formula	symmetry	system	method	remark	result	measured
Ta3VW2N6 (tantalum vanadium tungsten nitride)	#25	+1.5% biaxial strain in the (001) plane	PET-OMAD-S (machine-learned potential)	-	average volume per atom 10 A^3/atom	-
WSbO5	Pnma	-	SevenNet-l3i5 (machine-learned potential)	-	average volume per atom 18 A^3/atom	-
Ni3TeP3Cl3	#146	-1.6% uniaxial strain along [0001]	PBE+D3(BJ)	-	density of states within about 0.2 eV of the Fermi energy 0.641 states/eV per atom; energy difference ΔE with respect to the unstrained lattice 0.504 meV atom⁻¹; uniaxial normal stress (compression negative) -0.489 GPa	-
ordered Mg0.5Zn0.5O	#166	-	LDA	-	average volume per atom 9 A^3/atom	-
SnReS3Se	#156	-1.2% uniaxial strain along [0001]	SCAN	-	density of states within about 0.2 eV of the Fermi energy 0.381 states/eV per atom	-
Ga2AlP3 (gallium aluminum phosphide)	#156	-	PBEsol	without LO-TO splitting	maximum zone-center phonon frequency (no LO-TO splitting) 462 1/cm	-
Al3P2As	Imm2	+2% uniaxial strain along [001]	revPBE	-	theoretical band-gap energy 1.5 eV	-
ScIn2P2Sb	#187	-	MACE-MPA-0 (machine-learned potential)	doubtful: it includes the strain energy of another functional's geometry	heat of formation -0.1 eV/atom	-
ordered Mn2In0.5Al0.5C	#187	-	PET-OMat-S (machine-learned potential)	-	frequency of the lowest Γ-point optical mode (negative values denote imaginary frequencies) 76.08 1/cm	-
calcite-type scandium borate	-	+2% biaxial strain in the (11-20) plane	vdW-DF-cx	-	effective mass of electrons 1.57 m0	-
Hf2Nb2CrN5 (hafnium niobium chromium nitride)	#160	-1.5% biaxial strain in the (0001) plane	PBEsol	-	lattice parameter along the a axis 3.064 angstrom; c 37.82 angstrom; density ρ 10.77 g cm⁻³; average nearest-neighbor distance 2.155 angstrom; min. Hf–1NN distance 2.182 angstrom; longest Hf–X distance (X = first-shell neighbor) 2.193 angstrom	-
HfVO4 (hafnium vanadium oxide)	#14	+0.8% uniaxial strain along [010]	PBEsol	-	net spin moment 0.2 μB/atom	-
CoHfO3	R-3	-	PBE	-	net spin moment 0.6 μB/atom	-
GeSc2Se2Te2	#44	-	WC	doubtful: the gap is so narrow that the bands may be inverted	harmonic mean of the directional hole effective masses 0.249 m0	-
V-Ru-Fe compound V2RuFe	#123	-1.6% biaxial strain in the (100) plane	PBEsol	-	theoretical band-gap energy 0.0 eV	-
MnP-type FeP	Pnma	+2% biaxial strain in the (001) plane	PBEsol	not the ground state	lattice parameter along the a axis 5.198 angstrom; length of lattice vector b 3.067 angstrom; c 5.621 angstrom; density ρ 6.436 g cm⁻³; average nearest-neighbor distance 2.213 angstrom; min. Fe–1NN distance 2.213 angstrom	FeP (Pnma): a = 5.099, b = 3.251, c = 5.695 Å (diffraction, on the paper's own axes); unstrained FeP (MnP type, Pnma): density = 6.07 g/cm³ (298 K)
Ga2NSb	P3m1	-	LDA	doubtful: it includes the strain energy of another functional's geometry	heat of formation -0.2 eV/atom	-
hafnium nickel tin half-Heusler	-	-	revPBE	without LO-TO splitting	maximum zone-center phonon frequency (no LO-TO splitting) 218 1/cm	-
ScGa2N3 (scandium gallium nitride)	#8	-	PET-MAD-S 1.6 (machine-learned potential)	-	Voigt–Reuss–Hill shear modulus 72.44 GPa; VRH-averaged elastic modulus E 189.7 GPa; νH 0.309; longitudinal sound velocity vl (polycrystalline) 7.194 km s⁻¹; polycrystalline transverse sound velocity 3.780 km s⁻¹; θD from the mean sound velocity 544.3 K	-
CaCd2Sb2 (calcium cadmium antimonide)	#164	-	PET-OMat-S (machine-learned potential)	-	average volume per atom 30 A^3/atom	volume = 28.44 Å³/atom (diffraction)
InGa2N3	I-4m2	-	HSE06@PBE	-	theoretical band-gap energy 1.8 eV	-
In3PAs2	#119	-	LDA	-	Voigt–Reuss–Hill shear modulus 29.52 GPa; VRH-averaged elastic modulus E 76.58 GPa; elastic modulus C11 108.5 GPa; elastic modulus C12 30.43 GPa; elastic modulus C13 49.96 GPa; elastic modulus C33 88.72 GPa	-
Ge2SbScSe5	#156	-	rev-vdW-DF2	-	theoretical direct band gap 0.650 eV	-
cesium hydrogen sulfate	#14	-1.5% biaxial strain in the (100) plane	PET-OMAD-S (machine-learned potential)	-	average volume per atom 16 A^3/atom	unstrained CsHSO4 (P21/c): volume = 16.31 Å³/atom (diffraction)
TiSiC2	#186	-	PBE	-	average volume per atom 12 A^3/atom	-
Ca-Pd compound CaPd2	#227	on the lattice of BaPd2	PBEsol	-	density of states within about 0.2 eV of the Fermi energy 0.588 states/eV per atom	-
Bi2TiAlO6 (bismuth titanium aluminum oxide)	#146	-	MACE-MPA-0 (machine-learned potential)	without LO-TO splitting	maximum zone-center phonon frequency (no LO-TO splitting) 594 1/cm	-
FeMn	P4/mmm	-	PBE	doubtful	density of states within about 0.2 eV of the Fermi energy 1.433 states/eV per atom; ⟨vF⟩ 3.270 10⁵ m/s	-
GaAl2P3 (gallium aluminum phosphide)	#21	-3% biaxial strain in the (010) plane, other dimensions held	LDA	doubtful	effective mass of electrons 0.33 m0	-
aluminum	#225	-	LDA	-	density of states within about 0.2 eV of the Fermi energy 0.393 states/eV per atom; ⟨vF⟩ 15.15 10⁵ m/s	-
willemite-II Si3N4	I-43d	-	HSE06	-	theoretical band-gap energy 5.5 eV	Si3N4 (amorphous): band gap = 5.0 eV (approximate value)
SrMn2Al2O7 (strontium manganese aluminum oxide)	#15	-	PBE+U	-	maximum atom-resolved spin moment 3.890 μB	-